DFT results

Task: estimate the r²SCAN+rVV10 result for ordered Ga0.5Al0.5F3 (C2/m).
Answer: mean atomic volume 12.6 Å³ per atom

Task: estimate the r2SCAN result for Cs2MoAs2 (R-3).
Answer: mean atomic volume 34.2 Å³ per atom

Task: estimate the r²SCAN+rVV10 result for HfSnTe4 (Cmc2_1).
Answer: mean atomic volume 31.7 Å³ per atom

Q: What does r²SCAN+rVV10 give for BaGeSe3 (Cmc2_1)?
A: The mean atomic volume is 28.8 Å³ per atom.

Task: estimate the r²SCAN+rVV10 result for PtNbNBr4 (C2).
Answer: mean atomic volume 25.9 Å³ per atom

Q: What does r2SCAN give for SrCaTi2O6 (Cmcm)?
A: The mean atomic volume is 11.6 Å³ per atom.

Task: estimate the optB86b-vdW result for NaInBr2 (Cmcm).
Answer: mean atomic volume 29.6 Å³ per atom

Q: What does r2SCAN give for LiZnGe (P-6m2)?
A: The mean atomic volume is 16.1 Å³ per atom.
Experimentally, LiZnGe (P-6m2) has a volume of 16.49 Å³/atom (diffraction).

Q: What does r2SCAN give for CsB(OH)4·2H2O (C2)?
A: The mean atomic volume is 9.6 Å³ per atom.

Task: estimate the r2SCAN result for LiBeSb (F-43m).
Answer: mean atomic volume 17.0 Å³ per atom
When LiBeSb (P63mc) is measured, the volume is 16.78 Å³/atom (diffraction).

Q: What does r2SCAN give for Lu2IrPd (P4/mmm)?
A: The mean atomic volume is 19.3 Å³ per atom.

Q: What does r2SCAN give for YPd2Be2 (I4/mmm)?
A: The mean atomic volume is 15.1 Å³ per atom.

Task: estimate the r2SCAN result for ZrMoP (P-62m).
Answer: mean atomic volume 16.0 Å³ per atom

Task: estimate the r2SCAN result for KAg2P4 (I4/mmm).
Answer: mean atomic volume 22.3 Å³ per atom

Q: What does r2SCAN give for K3CuAg2As2 (C2/m)?
A: The mean atomic volume is 26.5 Å³ per atom.

Q: What does r2SCAN give for Ba3AsN (Pnma)?
A: The mean atomic volume is 31.5 Å³ per atom.

Q: What does rev-vdW-DF2 give for cesium tin fluoride (CsSnF3) (R3m)?
A: The mean atomic volume is 22.3 Å³ per atom.
As measured, CsSnF3 (P21/c) has a volume of 22.72 Å³/atom (296 K, diffraction).

Task: estimate the r2SCAN result for trisodium borate (Na3BO3) (P2_1/c).
Answer: mean atomic volume 11.9 Å³ per atom
In experiments on Na3BO3 (P21/c), the volume is 12.18 Å³/atom (diffraction).

Q: What does r2SCAN give for Heusler MgNi2In (Fm-3m)?
A: The mean atomic volume is 14.3 Å³ per atom.

Task: estimate the r2SCAN result for Tl3Cu2Se3 (P4mm).
Answer: mean atomic volume 24.6 Å³ per atom

Q: What does r2SCAN give for NaCdP (P6_3/mmc)?
A: The mean atomic volume is 22.6 Å³ per atom.

Task: estimate the PBEsol result for Pd3ZnIn2 (P-3m1).
Answer: mean atomic volume 16.1 Å³ per atom

Q: What does PBEsol give for tricesium phosphate (Cs3PO4) (Cm)?
A: The mean atomic volume is 21.8 Å³ per atom.

Task: estimate the r²SCAN+rVV10 result for NaAlSiO4 (P1).
Answer: mean atomic volume 13.7 Å³ per atom
In experiments on NaAlSiO4 (P32), the volume is 13.44 Å³/atom (300 K, diffraction).

Q: What does HSE06+D3 give for NH4SnF3 (Cm)?
A: The mean atomic volume is 11.9 Å³ per atom.

Q: What does PBEsol give for double perovskite La2MgZrO6?
A: The mean atomic volume is 13.1 Å³ per atom.

Task: estimate the PBEsol result for KZr3C2O2 (R-3m).
Answer: mean atomic volume 13.4 Å³ per atom

Q: What does r2SCAN give for YPd (Cmcm)?
A: The mean atomic volume is 22.3 Å³ per atom.

Q: What does r2SCAN give for Ti2CO (R-3m)?
A: The mean atomic volume is 10.0 Å³ per atom.

Task: estimate the PBEsol result for Pt3Ga2Al3Si (Imm2).
Answer: mean atomic volume 16.8 Å³ per atom

Task: estimate the r2SCAN result for Cs2ZrSCl4 (P4/mmm).
Answer: mean atomic volume 35.1 Å³ per atom

Q: What does r²SCAN+rVV10 give for Lu2NiSn6 (Cmmm)?
A: The mean atomic volume is 23.2 Å³ per atom.
In experiments on it, the volume is 23.24 Å³/atom (diffraction).